| compound | symmetry | system | theory | result | expt. |
|---|---|---|---|---|---|
| monoclinic Na2NiSnO4 | #12 | - | r²SCAN+U | shear modulus μ 72 GPa; Young modulus 179 GPa | - |
| tetragonal CuAu3Ga3AlTe8 | #81 | - | r²SCAN's bands fitted to HSE06's (with spin-orbit coupling) | band-gap energy of the bands employed, from HSE06 with spin-orbit coupling (SOC) 0.63 eV | - |
| orthorhombic DySBr | #59 | - | r²SCAN+rVV10 | mean atomic volume 29 Å³ per atom | - |
| 24R-SiC | R3m | - | r²SCAN | bulk modulus K 228 GPa | SiC (β (cubic), F-43m): bulk modulus 224 GPa |
| zinc-blende gallium arsenide | #216 | carriers: both | PBEsol, with HSE06's band energies | electron mobility along the highest-mobility axis (full matrix elements) 15000 cm²/Vs; electron weighted mobility μ_w (mobility × DOS mass^(3/2)) 220 cm²/Vs; electron momentum scattering time 550 fs; n-type Seebeck coefficient magnitude predicted by that model for 10¹⁸ carriers/cm³ 120 μV/K; percentage of n-type resistivity due to acoustic-phonon scattering, rounded to the nearest 5% 15 %; electron density-of-states effective mass (HSE06) 0.06 m_e | - |
| monoclinic potassium molybdate | #12 | - | r²SCAN+rVV10 | density 3.21 g/cm³; signed distance to the hull of all other phases (positive above) -126 meV/atom; cohesive energy E_c 5.05 eV/atom | density 3.105 g/cm³ (monoclinic, X-ray powder diffraction) |
| AgMg2AlS4 | I-42m | - | r²SCAN | κ_lat along the a axis at 300 K from the phonon Boltzmann equation in r2SCAN 3.61 W/m·K; κ_lat,b (300 K, BTE, r2SCAN) 3.61 W/m·K; lattice thermal conductivity along the c axis at 300 K (BTE, r2SCAN) 3.82 W/m·K; phonon mean-free-path at a normalised accumulated thermal conductivity of 0.5 at 300 K (Peierls–Boltzmann equation, r²SCAN) 42.2 nm; isotopically pure average lattice thermal conductivity at 300 K (r2SCAN, BTE) 3.72 W/m·K; four-phonon contribution to the total scattering rate of heat-carrying phonons at 300 K (BTE, r2SCAN) 23.2 % | - |
| tetragonal RuBe2Si | #123 | - | PBEsol, from the Fermi surface | mean free-carrier plasma frequency ω_pl 5.29 eV | - |
| trigonal CuScTe2 | #156 | - | HSE06 | E_f -1.0 eV/atom | - |
| RaSr2PbTe4 | Cmmm | temperature: 600, doping: 21 | r²SCAN's bands with HSE06's correction to the gap (with spin-orbit coupling) | calculated signed energy gap E_g including SOC (negative for overlapping bands) 2.24 eV | - |
| hexagonal Ga2SnSe3 | #186 | - | r²SCAN+rVV10 | mean atomic volume 27 Å³ per atom | - |
| tetragonal Ac2PbSe | #123 | - | isotropic Eliashberg theory in r²SCAN | isotropic Eliashberg T_c (r2SCAN) 0.0 K | - |
| CdI2-type tin diselenide | - | temperature: 300 | r²SCAN+rVV10 | maximum over directions of the lattice thermal conductivity (LTC) at 300 K using r²SCAN with a dispersion correction 9.7 W/m·K; isotopically pure average lattice thermal conductivity at 300 K (r2SCAN, BTE) 7.12 W/m·K; four-phonon contribution to the total scattering rate of heat-carrying phonons at 300 K (BTE, r2SCAN) 4.8 %; phonon mean-free-path at a normalised accumulated thermal conductivity of 0.5 at 300 K (Peierls–Boltzmann equation, r²SCAN) 31.7 nm; κ_lat along the a axis at 300 K from the phonon Boltzmann equation in r2SCAN 9.71 W/m·K; κ_lat,b (300 K, BTE, r2SCAN) 9.71 W/m·K | thermal conductivity 6.9 W/(m K) (single crystal, in the basal plane, 300 K, laser flash) |
| trigonal ordered Ga0.2Al0.8As | #156 | - | r²SCAN+rVV10 | density 4.04 g/cm³; signed distance to the hull of all other phases (positive above) 3 meV/atom; cohesive energy E_c 3.90 eV/atom | - |
| BaSnIr2O6 | Cmcm | - | HSE06 | mean atomic volume 16 Å³ per atom | - |
| monoclinic W3O5(PO4)2 | #14 | - | r²SCAN+rVV10 | shear modulus μ 72 GPa; Young modulus 165 GPa | - |
| tetragonal Ag2CdGeS4 | #111 | - | r²SCAN | shear modulus μ 16 GPa; Young modulus 45 GPa | - |
| delafossite CuBO2 | - | temperature: 600, bands: hse06, doping: 21 | Boltzmann transport with scattering in proportion to the density of states (r²SCAN's bands fitted to HSE06's, with spin-orbit coupling) | S (n-type, 10²¹ cm⁻³, 600 K, 1/τ ∝ DOS) -60 μV/K; p-type Seebeck coefficient S (p = 10²¹ cm⁻³, T = 600 K, τ⁻¹ ∝ DOS) 220 μV/K | - |
| SrC6Br | P-6m2 | - | r²SCAN | E_f -0.5 eV/atom | - |
| orthorhombic KBa2GaO4 | #62 | temperature: 300 | r²SCAN | lattice thermal conductivity along the c axis at 300 K (BTE, r2SCAN) 1.34 W/m·K | - |
| monoclinic ordered Hf0.3Ti0.7O2 | #13 | (510) facet | r²SCAN | surface formation energy 1.3 J m⁻² | - |
| cubic Au3Sn2Si3P6 | #217 | - | HSE06 | calculated smallest direct gap 0.32 eV | - |
| tetragonal Li4CuZnSi2 | #122 | - | r²SCAN | difference in %R between polarizations (λ = 633 nm) 0 points; average interband ε_2 from 800 to 2500 nm 9.3; average C_abs/V of a small sphere in water (λ = 700–1350 nm) 22.4 μm² per μm³; average C_abs/V of a small sphere in water (λ = 400–700 nm) 4.3 μm² per μm³ | - |
| KTaSb2O6 | P-3m1 | (10-10) surface | r²SCAN | surface formation energy 0.2 J m⁻² | - |
| monoclinic Y8Pt8O27 | #5 | (101) facet | r²SCAN | surface formation energy 1.7 J m⁻² | - |
| Zn4PdO5 | P42/mmc | - | r²SCAN | calculated smallest direct gap 0.87 eV | - |
| tetragonal Ag6GeO4(SO4) | #141 | - | r²SCAN | width of the energy window where the principal components of Re ε differ in sign 0.00 eV; C* 3; L* 51; a* (redness/greenness) 0.00; CIE 1976 colour parameter b* -3; flat-surface solar absorptance 82 % | - |
| GaGe2AsH2Cl2 | P3m1 | - | r²SCAN with independent particles and HSE06's gap, where absorption reaches 1 per μm | E(α = 1 μm⁻¹) 1.64 eV | - |
| monoclinic ordered SnTe0.2S0.8 | #9 | - | r²SCAN | mean atomic volume 28 Å³ per atom | - |
| orthorhombic ordered Ge0.75Si0.25O2 | #65 | - | r²SCAN0 | calculated smallest direct gap 6.15 eV; density 5.96 g/cm³; signed distance to the hull of all other phases (positive above) 49 meV/atom | - |
| rhombohedral MgTiN2 | #166 | - | r²SCAN | mean atomic volume 10 Å³ per atom | - |
| hexagonal LaNiP | #194 | (10-13) facet, no spin | r²SCAN | WF 2.6 eV | - |